Formula	Space group	Case	Theory	Remark	Volume [Å3/atom]	measured
VCo3S4	P-43m	-	BEEF-vdW	-	17.3	-
HfRuSn	F-43m, #216	-	vdW-DF3-opt1	-	20.7	-
In2Al3As3P2	Imm2	-	r²SCAN	-	24.0	-
CuNb2S5O	P1	-	HSE	-	21.6	-
ordered AlSe0.5S0.5	Pmn2_1, #31	-	r2SCAN+D3(BJ)	-	24.3	-
In4AlP3Sb2	Imm2, #44	at 2 GPa	SevenNet-0 (machine-learned potential)	-	27.8	-
Li2AcAlTeSe2S	P1	-	r²SCAN	-	24.7	-
NbGe2	Fddd	-	r2SCAN+rVV10	-	16.2	-
ZrAgAu	I4mm, #107	-	BEEF-vdW	-	19.5	-
Ti3In	P4/mmm, #123	-	optB86b-vdW	-	18.0	-
GeS2	I-42d, #122	-	GGA-PBEsol	-	23.5	volume 22.88 Å³/atom (diffraction)
VW2MoSi8	P4/mmm, #123	-	vdW-DF	-	14.0	-
PdBaAs	P-6m2, #187	-	GGA-PBEsol	-	25.3	-
TiV2MoO6	R3, #146	-	GGA-PBEsol	-	9.9	-
TiWInC	P-6m2	-	r²SCAN	-	14.6	-
In4AlAs4Sb	R3m, #160	-	r²SCAN	-	28.6	-
Cd3Be2S4Se	R3m, #160	-	HSE	-	21.4	-
YMn2SnSi	Cmcm	-	r2SCAN+rVV10	doubtful: the cells may be in different spin or electronic states, so their differences needn't come from the stated change	19.5	-
MgCdGe2As4	I-4	-	vdW-DF2	-	28.2	-
PbSe2	I4/mcm, #140	+0.75% uniaxial strain along [100]	PET-OMAD-S (machine-learned potential)	-	26.3	-
BaCu4Sb2	Cmmm, #65	-	LDA	-	19.7	-
Rb2HfF6	Fm-3m	-	r²SCAN	-	18.6	Rb2HfF6 (P-3m1): volume 17.43 Å³/atom (diffraction)
Ca2P	R-3m, #166	-	r2SCAN+rVV10	-	34.6	-
SnS2	Ibam	-	r2SCAN+D3(BJ)	-	29.0	-
Mg3Cd3Se5Te	P3m1, #156	-	vdW-DF3-opt1	-	28.3	-
RuRh4Al5	P4/mmm	-	r2SCAN+rVV10	-	13.1	-
Mn2CoSn	F-43m, #216	+2.4% uniaxial strain along [111]	HSE	-	15.4	-
stannite CuZn2InS4	I-42m	-	r²SCAN	-	20.4	-
Ti2HfMoC4	P2/m, #10	-	r²SCAN	-	10.7	-
ordered In0.5Ga0.5S	R3m, #160	-0.5% uniaxial strain along [0001]	r2SCAN+D3(BJ)	-	23.8	-
InGaTe2	I4/mcm	-	r²SCAN	-	30.7	-
Rb3KI8	Cm	-	vdW-DF3-opt2	-	48.1	-